DFT results

lapieite (CuNiSbS3), +1% biaxial (001) strain at constant perpendicular cell length
functional: PBEsol
remark: doubtful: the gap is so narrow that the bands may be inverted
harmonic mean of the directional hole effective masses: 0.624 m0

C8H6Br2N2 in Pca21
functional: DD-r2SCANH
computed lowest direct band-gap energy E_dir: 5.221 eV

tetragonal Pb2RuTaO6 in P4/mmm, #123, at 5 GPa
functional: LDA
remark: doubtful: the smearing may have much effect on the result
mean density of states in a window of roughly ±0.2 eV centred on E_F: 0.450 states/eV per atom
maximum local spin moment: 0.001 Bohr magnetons

cubic Au4CuIn in F-43m, #216
functional: LDA (VWN)
computed bandgap: 0.00 eV

SnBi4S7 in Cm, -1.5% uniaxial strain along [100]
functional: SevenNet-0 (machine-learned potential)
E_strained − E_unstrained: 0.439 meV/atom
σ (uniaxial, tension positive): -0.350 GPa

CoFe2Se4 in C2/m
functional: PBEsol
E_form: -0.31 eV atom⁻¹

tetragonal ZnCdSi2As4 in I-4, #82
functional: HSE06
average volume per atom: 22.8 Å³ per atom

cubic SiCl4 in I-43m, #217, at 0.5 GPa
functional: PBEsol+D3(BJ)
computed lowest direct band-gap energy E_dir: 5.613 eV

monoclinic LuInCl6 in C2/c, #15
functional: rev-vdW-DF2
average volume per atom: 27.4 Å³ per atom

orthorhombic CO2 in Cmce, #64, at 4 GPa
functional: r2SCAN+D4
average volume per atom: 11.3 Å³ per atom
lab value: CO2 (Pa-3) at ambient pressure: volume = 14.82 Å³/atom (150 K, diffraction)

monoclinic Rb2TeBr2Cl2I2 in C2/m, #12, -4.5% strain along the [010] axis, no transverse cell relaxation
functional: GLLB-SC
harmonic mean of the directional hole effective masses: 1.299 m0

monoclinic Ba2Ca2Hg2AsPBi2 in Cm, #8
functional: r2SCAN0
computed lowest direct band-gap energy E_dir: 1.028 eV

rhombohedral In4BP5 in R3m, #160, same cell size and shape as Ga4BP5
functional: optB88-vdW
mean density of states in a window of roughly ±0.2 eV centred on E_F: 0.037 states/eV per atom

monoclinic Na2AlScTe4 in P2/m, #10
functional: r2SCAN
average volume per atom: 28.2 Å³ per atom

trigonal TiGe2O6 in P-31m, #162, same cell size and shape as ZrGe2O6
functional: PBEsol
conduction-band effective mass: 1.33 m0

trigonal In3NP2 in P3m1, #156, +1.6% biaxial (0001) strain at constant perpendicular cell length
functional: PBEsol
computed bandgap: 0.00 eV

monoclinic Co2Pt2NiAl in C2/m, #12, uniaxial strain ε = +1.5% along [001]
functional: EAM (force field)
E_strained − E_unstrained: 1.351 meV/atom
σ (uniaxial, tension positive): 2.218 GPa

rhombohedral Mg5PbSSe5 in R3, #146
functional: LDA
harmonic mean of the directional hole effective masses: 1.196 m0
modulus of rigidity (Hill average): 10.92 GPa
isotropic Young's modulus in the Voigt–Reuss–Hill (VRH) scheme: 30.31 GPa
stiffness matrix element C11: 64.07 GPa
stiffness matrix element C12: 45.19 GPa

MgZn2O3 in P3m1, -1.2% uniaxial strain along [11-20]
functional: PBEsol
lowest zone-center optical phonon frequency (negative if imaginary): 53.40 cm⁻¹

orthorhombic UGa in Cmmm, #65, relaxed from Cmcm
functional: LDA
remark: doubtful
mean density of states in a window of roughly ±0.4 eV centred on E_F: 2.021 states/eV per atom
maximum local spin moment: 0.614 Bohr magnetons
E − E(Cmmm): 2.24 meV/atom

monoclinic TaNb3Ru2Si4 in Cm, #8
functional: PET-OMat-S (machine-learned potential)
average volume per atom: 15.3 Å³ per atom

trigonal YbZn2P2 in P-3m1, #164
functional: r2SCAN
modulus of rigidity (Hill average): 49.31 GPa
isotropic Young's modulus in the Voigt–Reuss–Hill (VRH) scheme: 122.4 GPa
stiffness matrix element C11: 156.2 GPa
stiffness matrix element C12: 49.61 GPa
stiffness matrix element C13: 41.87 GPa
stiffness matrix element C33: 132.6 GPa

hexagonal InAl3Se4 in P63mc, #186
functional: B1WC
computed lowest direct band-gap energy E_dir: 2.353 eV
optical transition energy (median): 5.782 eV

tetragonal La2YO2 in I4/mmm, #139
functional: HSE06
average volume per atom: 29.4 Å³ per atom